Computed values

Crystal & Space group & System & Method & Remark & Result & experiment \\
\hline
Cs2HfF6 & P-3m1 & - & GLLB-SC & doubtful & harmonic average of the effective mass of holes over crystal directions 2.001 m_e & - \\
Co2AgAu & P-6m2 & - & DFT-PBEsol & - & net magnetization 0.91 Bohr magnetons per atom & - \\
O₂Si & P6₂22 & (101̄0) plane strained biaxially by +2% & DFT-PBEsol & - & energy difference ΔE with respect to the unstrained lattice 6.816 meV per atom; average in-plane normal stress (+ tensile, − compressive) 4.101 GPa & - \\
GeSb₂Se₄ & - & freestanding sheet & MACE-MPA-0 (machine-learned potential) & without LO-TO splitting & highest optical phonon frequency at Γ 215 cm-1 & - \\
AuMn₂Zn & P4/mmm & uniaxial strain ∥ [110]: +1.5% & DFT-PBE & not the ground state & net magnetization 1.89 Bohr magnetons per atom & - \\
natrite (CNa₂O₃) & - & (001) plane strained biaxially by +1.5% & DFT-PBEsol & - & V/N 11.6 Å3/atom & unstrained CNa2O3 (C2/m): volume = 11.52 Å³/atom (diffraction) \\
Al₆La & Pm3̄m & - & DFT (LDA) & doubtful: the average over energy may be far from the value at the Fermi level itself, and can even change the other way & average DOS within approximately ±0.2 eV of the Fermi level 1.788 states/eV per atom & - \\
NaLaZr2O6 & P4/mmm & - & revTPSS & doubtful: it includes the strain energy of another functional's geometry & formation enthalpy -3.18 eV atom⁻¹ & - \\
B₄Co₃LaO₁₂ & R32 & - & DFT (LDA) & - & average electron effective mass 1.74 m_e & - \\
Br₃Cl₃Cs₂Pb₂ & P4̄m2 & external pressure of 4 GPa & PBE+D3 & - & harmonic average of the effective mass of holes over crystal directions 0.121 m_e & - \\
HgSe₂Te₂Zn₃ & Pmm2 & (001) plane strained biaxially by +0.5% & Stillinger-Weber (force field) & - & energy difference ΔE with respect to the unstrained lattice 0.324 meV per atom; average in-plane normal stress (+ tensile, − compressive) 0.389 GPa & - \\
AlN₂Sc & Pna2₁ & - & optB86b-vdW & doubtful: it includes the strain energy of another functional's geometry & formation enthalpy -1.69 eV atom⁻¹ & - \\
O₄ScTa & P4̄m2 & - & DFT-HSE06 & - & calculated band gap Eg 4.08 eV & - \\
MgO₈Zn₇ & P3m1 & - & PBE+D3(BJ) & doubtful: it includes the strain energy of another functional's geometry & formation enthalpy -1.66 eV atom⁻¹ & - \\
MoO₆S & P42₁2 & - & MACE-MPA-0 (machine-learned potential) & - & lowest optical-branch frequency at the BZ center (negative for an imaginary mode) -548.6 cm-1 & - \\
L10 FePd & P4/mmm & no spin & DFT-PBEsol & - & V/N 12.4 Å3/atom & - \\